We ran r²SCAN on α-LuAlB4 and found that its bulk modulus is 188 GPa. We ran r²SCAN+rVV10 on Li2Pt(OH)6 (space group P-3, trigonal) and found that its bulk modulus is 52 GPa. We ran r²SCAN on VPd6Cu5 (space group Cmmm) and found that its bulk modulus is 171 GPa. When Sr2Pd4GeAs3 (space group P-4m2, tetragonal) is calculated with r²SCAN, the bulk modulus is 95 GPa. We ran r²SCAN+rVV10 on Ba4PbS5 (space group I4, tetragonal) and found that its bulk modulus is 45 GPa. When Y6Pd13Ga4 (space group Im-3m, cubic) is calculated with r²SCAN, the bulk modulus is 125 GPa. When elpasolite Cs2NaYCl6 is calculated with r²SCAN+rVV10, the bulk modulus is 25 GPa. We ran r²SCAN on cubic CaZrF6 (space group Fm-3m, cubic) and found that its bulk modulus is 61 GPa. In experiments on it, the bulk modulus is 37 GPa (300 K). We ran r²SCAN on Co5Si (space group C2/m, monoclinic) and found that its bulk modulus is 214 GPa. We ran r²SCAN on LaOsGe3 (space group I4mm, tetragonal) and found that its bulk modulus is 108 GPa. We ran r²SCAN+U+rVV10 on CaMn2I6 (space group P-31m) and found that its bulk modulus is 17 GPa. We ran r²SCAN on La2ZnGa (space group Fm-3m, cubic) and found that its bulk modulus is 52 GPa. When L12 NiPt3 (space group Pm-3m) is calculated with r²SCAN, the bulk modulus is 254 GPa. We ran r²SCAN on Nb3W2B6 (space group Cmmm, orthorhombic) and found that its bulk modulus is 312 GPa. We ran r²SCAN on Fe5Rh2Pt (space group I4/mmm, tetragonal) and found that its bulk modulus is 202 GPa. We ran r²SCAN on chalcopyrite CuAlSe2 and found that its bulk modulus is 72 GPa. As measured, it has a bulk modulus of 84 GPa (chalcopyrite).